Calculated properties

compound	symmetry	case	method	remark	result	lab value
Al$_2$AsSb	P$\bar{4}$m2, no. 115	-2.4% [001] uniaxial strain	DFT (LDA)	-	energy difference ΔE with respect to the unstrained lattice 2.823 meV atom⁻¹; axial stress under uniaxial loading (tensile positive) -1.442 GPa	-
CsCl-type RuSi	Pm$\bar{3}$m, no. 221	-	DFT-PBEsol	-	mean atomic volume 12.3 Å³ per atom	-
B$_4$AsN$_3$	P$\bar{4}$3m, no. 215	-	DFT-PBEsol	-	G$_H$ 236.3 GPa; Hill Young's modulus E$_H$ 548.2 GPa; highest Gamma-point phonon wavenumber of the calculated cell 1138 cm⁻¹; mixing energy relative to BN and BAs in the F$\bar{4}$3m structure 673.1 meV atom⁻¹; Poisson's ratio (Voigt–Reuss–Hill average) 0.160; Vickers hardness H$_V$ from an empirical formula 35.69 GPa	-
SnSiO4	I-4	-	DFT-PBEsol	without LO-TO splitting	highest optical phonon frequency at Γ 938 cm⁻¹	-
VTa$_2$TiC$_4$	P4/mmm, no. 123	-	MACE-MPA-0 (machine-learned potential)	-	lowest Γ-point phonon frequency excluding acoustic modes (imaginary reported as negative) 126.0 cm⁻¹	-
La$_4$PTe$_3$	Pm$\bar{3}$m, no. 221	-	optB88-vdW	-	D(E) averaged from about 0.4 eV below to about 0.4 eV above E$_F$ 0.502 states/eV per atom; G$_H$ 28.10 GPa; Hill Young's modulus E$_H$ 73.25 GPa; Poisson's ratio (Voigt–Reuss–Hill average) 0.303; polycrystalline P-wave velocity 4.037 km/s; transverse acoustic velocity v$_T$ in polycrystalline form 2.144 km/s	-
rock-salt NaCl	Fm-3m	-	DFT-PBE	-	G$_H$ 14.26 GPa; Hill Young's modulus E$_H$ 35.64 GPa; stiffness matrix element C11 47.60 GPa; stiffness matrix element C12 11.82 GPa; stiffness matrix element C44 12.25 GPa	shear modulus 14.69 GPa (rock salt, 295 K, Hill average of measured single-crystal constants, ultrasonic pulse), Young's modulus 39.96 GPa, C11 48.7 GPa (single crystal, 298 K, adiabatic), C12 12.88 GPa (cubic, single crystal, 298 K), C44 12.8 GPa (halite, single crystal, 298 K)
TiMoN2	Imm2	-2.4% biaxial strain in the (001) plane, other dimensions held	DFT-PBE	-	energy difference ΔE with respect to the unstrained lattice 32.17 meV atom⁻¹; mean in-plane normal stress in the tension-positive convention -22.62 GPa	-
B2 MgAg	Pm-3m	at 5 GPa	PET-MAD-S 1.6 (machine-learned potential)	-	mean atomic volume 16.8 Å³ per atom	MgAg (Pm-3m) at ambient pressure: volume 18.00 Å³/atom (diffraction)
MgKP	P4/nmm, no. 129	-	DFT (LDA)	-	average electron effective mass 0.18 m₀	-
KO3Cl phase II	R3m	-	DFT-PBEsol	-	D$_{calc}$ 2.507 g/cm3; nearest-neighbor distance averaged over all atoms 1.770 Å; a 5.715 Å; unit-cell edge length c 8.609 Å; Cl-site bond length averaged over the 3 nearest neighbours 1.503 Å	KO3Cl (monoclinic, P21/m): density 2.32 g/cm³
AlIn$_2$P$_3$	I$\bar{4}$m2, no. 119	-	DFT-PBE	-	heat of formation -0.36 eV per atom	-
tetragonal YC$_2$	I4/mmm, no. 139	at p = 6 GPa	DFT-r2SCAN	-	basal-plane ρλ 11.94 10⁻¹⁶ Ω m²; ρ × λ parallel to the c axis 7.854 10⁻¹⁶ Ω m²	-
wurtzite GaN	P63mc	-1.5% biaxial strain in the (0001) plane	DFT-PBEsol	-	strain perpendicular to the (0001) plane 0.720 %	-
calcite CaCO3	R-3c	-1.5% uniaxial strain along [0001]	DFT-r2SCAN	-	average electron effective mass 1.79 m₀	-
AgLi$_2$Ge	F$\bar{4}$3m, no. 216	-	DFT (LDA)	-	heat of formation -0.38 eV per atom	-